DFT results

Ag2AlFeCl6I2 in P1, triclinic (spin-restricted) was studied in r²SCAN, where its V/N equals 30.4 Å3/atom.

K2CdSiSe4 in I-42m, tetragonal was studied in r²SCAN, where its V/N equals 32.2 Å3/atom.

Within rVV10, C10H12P2 in P-1, triclinic is found to have a V/N of 10.3 Å3/atom.

Within MACE-MPA-0 (machine-learned potential), Tl4RuO4 in C2/m (remark: doubtful: it relaxed to a cell whose proportions differ from the given one's by over 8%) is found to have a V/N of 23.0 Å3/atom.

As measured, CaCrF5 (C2/c) has a volume of 14.11 Å³/atom (diffraction). Within r²SCAN, CaCrF5 in Immm, orthorhombic is found to have a V/N of 14.5 Å3/atom.

As measured, unstrained V (Im-3m) has a volume of 13.82 Å³/atom (diffraction). Within HISS, bcc vanadium (uniaxial strain ε = +0.75% along [111]) is found to have a V/N of 12.9 Å3/atom.

ZrIrNiSn in R3m (-2.4% uniaxial strain along [11-20]) was studied in PET-MAD-S 1.6 (machine-learned potential), where its V/N equals 16.8 Å3/atom.

Experiment gives MoSi2 (I4/mmm) a volume of 13.42 Å³/atom (diffraction). Within r²SCAN, C40 molybdenum disilicide is found to have a V/N of 13.3 Å3/atom.

Experiment gives FeGa2S4 (P-3m1) a volume of 19.91 Å³/atom (diffraction). trigonal iron thiogallate (in the ferromagnetic phase) was studied in rev-vdW-DF2, where its V/N equals 19.9 Å3/atom.

Within r²SCAN, Y2O2Te in I4/mmm (-1% biaxial strain in the (110) plane) is found to have a V/N of 18.9 Å3/atom.

Within rev-vdW-DF2, ZrTaSn2S8 in P2/m, monoclinic is found to have a V/N of 22.5 Å3/atom.

Within LDA+U, Ti4GaC2O in P-6m2, hexagonal is found to have a V/N of 11.6 Å3/atom.

Sc4Zr2Al2SiC in I4/mmm was studied in PBEsol, where its V/N equals 20.5 Å3/atom.

Ti2TaGe3 in Cmmm, orthorhombic was studied in PBEsol, where its V/N equals 15.8 Å3/atom.

Within PBEsol, ordered Zn0.375Cd0.625Se0.5Te0.5 in Cm, monoclinic is found to have a V/N of 28.8 Å3/atom.

Sn2Te3 in P1, triclinic ((001) in-plane biaxial strain of +0.5%) was studied in PBEsol, where its V/N equals 31.1 Å3/atom.

Within r²SCAN, CuCPS in Cm, monoclinic is found to have a V/N of 19.3 Å3/atom.

Within r²SCAN, AuInSe2 in I-42d is found to have a V/N of 27.6 Å3/atom.

W2Fe3Si in P6_3/mmc, hexagonal (spin-parallel state) was studied in rMS-RPBEl, where its V/N equals 12.3 Å3/atom.

Within PET-OMat-S (machine-learned potential), IGZO in R3m, rhombohedral ((11-20) in-plane biaxial strain of -3%) is found to have a V/N of 11.8 Å3/atom.

InGa2 in I4/mmm (+3% biaxial strain in the (001) plane) was studied in HSE06 (remark: doubtful: the k-mesh, or the interpolation on it, may be too coarse), where its V/N equals 22.1 Å3/atom.

Within HSE12s, Zr2CoNiSi2 in C2/m, monoclinic (uniaxial strain ε = +1.5% along [100]) is found to have a V/N of 14.7 Å3/atom.

Within MACE-MPA-0 (machine-learned potential), LaSc3As4Te4 in Pm, monoclinic is found to have a V/N of 24.4 Å3/atom.

Within rev-vdW-DF2, MgAl2SnO6 in P-3m1 (at 6 GPa) is found to have a V/N of 10.6 Å3/atom.